Simulation summary

Formula  Space group  System  Method  Remark  Volume [Å³ per atom]  lab value
Sc5SiSe4S  C2/m, No. 12  -1% equibiaxial strain in (001)  DFT (r2SCAN)  -  21  -
Li7TaO6  R3, No. 146  -  PET-MAD-S 1.6+D3(BJ) (machine-learned potential)  -  9  -
BaYPdNiO5  P4mm, No. 99  at 5 gigapascals  SOGGA  -  12  -
MgSc2SnO6  P-3m1, No. 164  -  MACE-MPA-0+D3(BJ) (machine-learned potential)  -  13  -
Fe3Se4  C2/m, No. 12  -  DFT (PBEsol)  -  15  volume = 17.70 Å³/atom (diffraction)
AgCu3Al6  P3m1, No. 156  -  PET-OMat-S (machine-learned potential)  -  16  -
PbNbNO2  P4/mmm  -  DFT (PBEsol)  -  13  -
Ga2TaSbO8  Cmmm, No. 65  at 3 gigapascals  DFT (PBEsol)  -  11  -
Ba2Sr4N3H3  C2/m  +1% biaxial strain in the (010) plane  HSE03  -  21  -
Sc2AuSi3  P-6m2, No. 187  -  PET-MAD-S 1.6 (machine-learned potential)  doubtful: it relaxed to a cell whose proportions differ from the given one's by over 8%  18  -
NbSnS3Se  P3m1  -  r2SCAN+rVV10  -  22  -
BaGe2  I4/mmm, No. 139  -  DFT (PBEsol)  -  25  BaGe2 (I41/amd): volume = 27.93 Å³/atom (diffraction)
CdZn5Se4Te2  P31m  +0.8% biaxial strain in the (0001) plane  Stillinger-Weber (force field)  -  26  -
La2Mn2Al2C  C2/m, No. 12  antiferromagnetic order between adjacent (010) planes  DFT (PBEsol)  -  19  -
SnMgSe2  Pmmn, No. 59  -  r2SCAN+rVV10  -  28  -
Mn4Pd4Pt5  I4/m, No. 87  -  PET-OMat-S (machine-learned potential)  -  15  -